Calculated properties

| Compound | Space group | System | experiment | Functional | Volume [Å^3/atom] |
|---|---|---|---|---|---|
| hafnium silicate (HfSiO4) | No. 3 | - | HfSiO4 (I41/amd): volume = 10.73 Å³/atom (diffraction) | DFT-r2SCAN | 15.3 |
| Ru2RhAl3 | No. 47 | - | - | DFT-PBE | 13.5 |
| ZrWSn2Se4S4 | C2/m | +1.5% biaxial strain in the (100) plane | - | revPBE | 27.8 |
| ScZnTlC2 | No. 115 | - | - | SevenNet-0 (machine-learned potential) | 16.3 |